## RhNb (space group P63/mmc, No. 194)
revPBE results
density of states within about 0.2 eV of the Fermi level: 0.779 states/eV per atom
mean Fermi velocity: 4.282 10⁵ m/s

## LiNa2F3 (space group Immm, No. 71)
PET-MAD-S 1.6+D3(BJ) (machine-learned potential) results
shear modulus (Hill average): 36.71 GPa
Young's modulus (Hill average): 91.61 GPa
highest zone-centre vibration of the computed cell: 379.9 cm⁻¹
Poisson's ratio (Hill average): 0.248
longitudinal speed of sound in a polycrystal: 6.189 km/s
transverse speed of sound in a polycrystal: 3.585 km/s

## In (space group I4/mmm), +3% uniaxial strain along [100]
PBE results
remark: doubtful
energy relative to the unstrained cell: 0.589 meV/atom

## alpha-Sn (space group Fd-3m, No. 227), +0.8% biaxial strain in the (110) plane
r²SCAN results
density: 5.505 g/cm³
mean distance to the nearest neighbour: 2.850 Å
shortest distance from Sn to its first shell of neighbours: 2.850 Å
longest distance from Sn to its first shell of neighbours: 2.859 Å
strain normal to the (110) plane: -0.501 %
experiment: unstrained Sn (gray tin, Fd-3m): density 5.765 g/cm³

## CaCAs2 (space group R-3m, No. 166)
SevenNet-l3i5 (machine-learned potential) results
remark: doubtful: it relaxed to a cell whose proportions differ from the given one's by over 8%
lowest optical phonon at the zone centre (negative if imaginary): 44.22 cm⁻¹

## wurtzite CdS (space group P63mc, No. 186), at 6 GPa
PBEsol results
lowest optical phonon at the zone centre (negative if imaginary): 21.42 cm⁻¹
mean lattice thermal conductivity at 300 K: 4.005 W/(m K)
lattice thermal conductivity across the c axis at 300 K: 3.767 W/(m K)
lattice thermal conductivity along the c axis at 300 K: 4.481 W/(m K)
mean lattice thermal conductivity at 300 K with a single isotope of each element: 4.083 W/(m K)
experiment: CdS (P63mc) at ambient pressure: thermal conductivity 0.2 W/(cm K), or 20 W/(m K) (300 K); CdS (greenockite, P63mc) at ambient pressure: thermal conductivity 14 W/(m K) (in the basal plane); CdS (wurtzite, P63mc) at ambient pressure: thermal conductivity 0.2 W/(cm K) (along c)

## Al5Ni (space group P4/mmm, No. 123)
EAM (force field) results
lowest optical phonon at the zone centre (negative if imaginary): 81.65 cm⁻¹

## zinc-blende CdTe, +3% uniaxial strain along [001]
r²SCAN results
volume: 35.5 Å³/atom
experiment: unstrained CdTe (F-43m): volume 34.01 Å³/atom (diffraction)

## Al2W3Nb3 (space group R32, No. 155)
rev-vdW-DF2 results
density of states within about 0.2 eV of the Fermi level: 0.931 states/eV per atom

## Cd2STe (space group P-4m2)
HSE06@PBE results
calculated band gap: 1.24 eV

## YB6 (space group Pm-3m), at 5 GPa
PET-OMAD-S (machine-learned potential) results
volume: 9.4 Å³/atom

## NiAs-type IrSn (space group P63/mmc), +1.6% biaxial strain in the (0001) plane
optB88-vdW results
density of states within about 0.2 eV of the Fermi level: 0.576 states/eV per atom
mean Fermi velocity: 5.687 10⁵ m/s
energy relative to the unstrained cell: 6.457 meV/atom
mean in-plane stress, positive in tension: 2.722 GPa

## beta-Li3N
TASK results
hole mass (harmonic mean over directions): 1.249 m_e

## Au3CsTe2 (space group P-3m1, No. 164), on the lattice of CsAu3Se2
WC results
calculated band gap: 1.30 eV

## HfVGe2 (space group P4/mmm)
r²SCAN results
remark: not the ground state; doubtful
volume: 18.4 Å³/atom

## cristobalite-type BAsO4, at 2.5 GPa
PBEsol results
change in volume: -4.492 %

## ordered MoAs0.5P0.5 (space group P-6m2, No. 187)
PBEsol results
elastic constant C13: 163.9 GPa
elastic constant C33: 459.1 GPa
elastic constant C44: 173.6 GPa
Drude plasma energy (mean over directions): 5.299 eV
Drude plasma energy (in the basal plane): 4.929 eV
Drude plasma energy (along c): 5.971 eV

## In2CuAg (space group P-3m1, No. 164)
PBEsol results
elastic constant C13: 65.13 GPa
elastic constant C33: 117.2 GPa
elastic constant C44: 33.88 GPa
Drude plasma energy (mean over directions): 8.381 eV
Drude plasma energy (in the basal plane): 8.738 eV
Drude plasma energy (along c): 7.616 eV

## YRbS2 (space group R-3m, No. 166)
LDA results
volume: 25.4 Å³/atom
experiment: volume 26.95 Å³/atom (302 K, diffraction)

## HgBe2S3 (space group P3m1)
WC results
mean electron effective mass: 0.22 m_e

## ordered Ga0.5Al0.5As (space group R-3m, No. 166)
PBEsol results
elastic constant C13: 73.77 GPa
elastic constant C33: 104.5 GPa
elastic constant C44: 41.21 GPa
Poisson's ratio (Hill average): 0.377
longitudinal speed of sound in a polycrystal: 4.525 km/s
transverse speed of sound in a polycrystal: 2.010 km/s

## wurtzite ZnTe (space group P63mc)
LDA results
volume: 27.3 Å³/atom
experiment: volume 27.59 Å³/atom (diffraction)

## zinc-blende BeS (space group F-43m, No. 216)
PBEsol results
volume: 14.1 Å³/atom

## CuPt (space group Pmmn, No. 59)
PBEsol results
electron-phonon coupling constant λ: 0.275
electrons' mean free path at 300 K: 11.87 nm